Simulation summary

crystal & space group & case & observed & method & remark & result \\
\hline
ThCr2Si2-type SrCo$_2$Si$_2$ & I4/mmm & (103) face, spin polarisation off & - & r2SCAN meta-GGA & - & E$_{vac}$ − E$_F$ 3.5 eV \\
La2CuNbO6 & P21/c & - & - & HSE06 hybrid DFT & - & calculated bandgap energy 2.7 eV \\
copper chromate & Cmcm & neutral O monovacancy (VO) & - & r2SCAN+U & - & net magnetic moment of the vacancy supercell relative to the pristine supercell 0.82 Bohr magnetons \\
sodium tin trifluoride & Pnma & - & - & r2SCAN meta-GGA & - & formation energy -2.6 eV per atom \\
CsCaP & R-3m & - & - & r2SCAN+rVV10 & - & formation energy -0.9 eV per atom \\
HfSi$_3$ & Cmcm & - & - & r2SCAN meta-GGA & - & magnetization M 0.0 μB per atom \\
Ba3Tb8HgPd4O20 & I4/m & - & - & r2SCAN meta-GGA & - & density ρ 8.74 g cm⁻³; energy above the lowest-energy combination of other phases 40 meV atom⁻¹ \\
Sb impurity in Cu at 290 °C and +1 GPa & - & - & - & DFT (PBEsol) & positive pressure is hydrostatic tension & solute–vacancy binding energy 0.463 eV; solute–vacancy exchange barrier 0.452 eV \\
gallium-doped silicon grown at 900 °C with a dopant concentration of 10^19.3 cm⁻³ & - & - & - & VASP (PBEsol) & - & log₁₀ of the hole density in cm⁻³ 19.30; acceptor ionization energy 0.0362 eV; log10 of the compensating charge concentration in cm⁻³ 12.64; log₁₀ of the solubility C$_{sol}$ in cm⁻³ 19.88; supersaturation Δμ -0.162 eV \\
ThZrIr$_2$Sb$_2$ & I-42d & - & - & HSE06 hybrid DFT & - & calculated minimum direct band gap 1.70 eV \\
SnSe with Na impurities at 10^19.6 cm⁻³, grown at 300 °C under conditions corresponding to 1 on a scale from anion-poor (0) to anion-rich (1) & - & - & - & VASP (PBEsol) & in holes, at the solubility limit & log10 of the doping limit in cm⁻³ 20.32 \\
Ba2CaAl2Si2 & Immm & - & - & DFT (PBE) & - & density ρ 3.46 g cm⁻³; energy above the lowest-energy combination of other phases 32 meV atom⁻¹; energy of cohesion 3.47 eV per atom; electronic density of states at the Fermi level N(E$_F$) 0.34 per eV per atom \\
Si defect model 278509 (extra atoms: 3 Ag, 1 H) & - & - & - & our DFT code (PBEsol) & - & total energy change from the initial state -0.31 eV \\
CsSiN$_2$H & C2/c & - & - & r2SCAN meta-GGA & - & density ρ 3.96 g cm⁻³; energy above the lowest-energy combination of other phases -7 meV atom⁻¹; energy of cohesion 4.23 eV per atom \\
ThNi$_2$B$_2$C & I4/mmm & - & - & r2SCAN meta-GGA & - & density ρ 9.26 g cm⁻³; energy of cohesion 6.39 eV per atom; electronic density of states at the Fermi level N(E$_F$) 0.54 per eV per atom \\
PbSbO$_2$Cl & I4mm & - & PbSbO2Cl (Cmcm): volume = 18.69 Å³/atom (diffraction) & rev-vdW-DF2 & - & average volume per atom 19 Å³/atom \\
Cd2P2O7 & C2/m & - & - & evGW0 from r2SCAN & - & minimum direct band gap (evGW0) 6.97 eV \\
BaY$_3$In$_4$ & P4/mmm & (001) face & - & DFT (PBE) & - & surface formation energy 0.6 J m⁻² \\
Ti$_3$Pt$_2$Bi$_2$ & I4/mmm & - & - & r2SCAN+rVV10 & - & average volume per atom 20 Å³/atom \\
Pr$_2$ScPt$_2$ & R-3 & - & - & r2SCAN meta-GGA & - & average volume per atom 25 Å³/atom \\
PaCo$_3$ & Pm-3m & - & - & r2SCAN meta-GGA & - & calculated bandgap energy 0.0 eV \\
dicalcium plumbide & Pnma & (101) face & - & rev-vdW-DF2 & perhaps lowered by a distortion & surface formation energy 0.8 J m⁻² \\
K$_3$Cu$_3$SeS$_2$ & Cmcm & - & - & HSE06 hybrid DFT & - & calculated bandgap energy 1.6 eV \\
ZnNiF$_6$ & P-31c & - & - & HSE06 hybrid DFT & - & calculated bandgap energy 4.1 eV \\